Computed values

r²SCAN+rVV10 gives cubic Cs15RbTa8I48 (space group F-43m) a density of 5.30 g/cm³, an energy above competing phases of 0 meV/atom and a cohesive energy of 3.20 eV/atom. r²SCAN gives the orthorhombic LiNiMnO4 (211) surface (space group Imma) a surface energy of 1.36 J/m2. r²SCAN+rVV10 predicts that tetragonal Hg4Se3S (space group P-4m2) has a net magnetic moment of 0.00 μB/atom. r²SCAN+rVV10 predicts that orthorhombic Zr4CuO2 (space group Cmcm) has a volume of 15.0 Å³/atom. r²SCAN predicts that TmAuAl2 (space group Cmcm) has a density of 9.27 g/cm³, an energy above competing phases of 11 meV/atom and a states at Fermi level of 0.25 per eV per atom. r²SCAN predicts that the (0001) surface of La7Pd3 (space group P63mc) has a surface energy of 0.89 J/m2. r²SCAN predicts that hydrogen at an interstitial site in monoclinic SrMg6Ga2 (space group C2/m) has a binding energy of one added H atom of 0.27 eV, a volume that one added H atom takes up of 3.2 Å³ and a change of the cell's net moment with one H atom added of 0.00 μB. r²SCAN predicts that the orthorhombic Na3Ca2TaO6 (102) surface (space group Fddd) has a surface energy of 1.02 J/m2. HSE gives monoclinic BeGa2O4 (space group P21/m) a calculated band gap of 4.68 eV. r²SCAN predicts that orthorhombic BaPd2Zn3 (space group Cmcm) has a net magnetic moment of 0.00 μB/atom. r²SCAN, against HSE06's band edges gives hydrogen at an interstitial site in cubic MgSc2O4 (space group Fd-3m) a defect's donor level, below the conduction-band bottom of 1.31 eV, a defect's acceptor level, above the valence-band top of 4.42 eV, a defect's deepest level, from the nearer band edge of 1.31 eV and a formation energy of interstitial H⁺ at the valence-band top, from H2 gas of -1.74 eV. r²SCAN predicts that the tetragonal Cu4Au5 (100) surface (space group I4/mmm) has a surface energy of 1.20 J/m2. r²SCAN+rVV10 predicts that Cu2ZnGeTe3Se (space group Cm) has a net magnetic moment of 0.00 μB/atom. r²SCAN gives the (100) surface of CaPtSi3 (space group I4mm) a surface energy of 0.99 J/m2. r²SCAN predicts that double perovskite Ba2MgWO6 (space group Fm-3m) has a density of 7.20 g/cm³, an energy above competing phases of -54 meV/atom and a cohesive energy of 6.09 eV/atom. r²SCAN predicts that La2Zr2O7 pyrochlore has a depth of the self-trapped hole's level of 1.74 eV, a hole self-trapping energy of 0.59 eV and a depth of the level of a hole self-trapped on O of 1.74 eV. r²SCAN gives the tetragonal Tb5Zn4Tl (105) surface (space group P4/mmm) a surface energy of 1.08 J/m2. RPBE gives the cubic In3GaP4 (100) surface (space group P-43m) an adsorption energy of H by RPBE of 0.09 eV. r²SCAN+U gives monoclinic Ni2V2O7 (space group C2/m) a volume of 11.8 Å³/atom. Experimentally, Ni2V2O7 (P21/c) has a volume of 11.33 Å³/atom (diffraction). r²SCAN gives stannite-type Cu2ZnSnSe4 a volume of 23.1 Å³/atom. Experiment gives Cu2ZnSnSe4 (I-42m) a volume of 22.93 Å³/atom (diffraction). DD-RSH-CAM with spin-orbit coupling predicts that delafossite CuAlO2 (space group R-3m) has a calculated band gap of 4.33 eV. a learned potential, on slabs that it relaxed and DFT didn't predicts that orthorhombic Ag2HgGeSeS3 (space group Pmn21) has a mean surface energy of the equilibrium shape, from slabs that a learned potential relaxed and DFT didn't of 0.37 J/m², a share of the equilibrium shape on its main form of face, from slabs that a learned potential relaxed and DFT didn't of 39 %, a flatness of the equilibrium shape, from slabs that a learned potential relaxed and DFT didn't of 1.161, an elongation of the equilibrium shape, from slabs that a learned potential relaxed and DFT didn't of 1.48 and a sphericity of the equilibrium shape, from slabs that a learned potential relaxed and DFT didn't of 0.88. r²SCAN predicts that monoclinic YMoN3 (space group C2/c) has a formation energy of -1.12 eV/atom. DD-r²SCANH with spin-orbit coupling predicts that tetragonal AgIn5Te8 (space group P-42m) has a calculated band gap of 1.03 eV. When it is measured, the band gap is 1.11 eV (optical).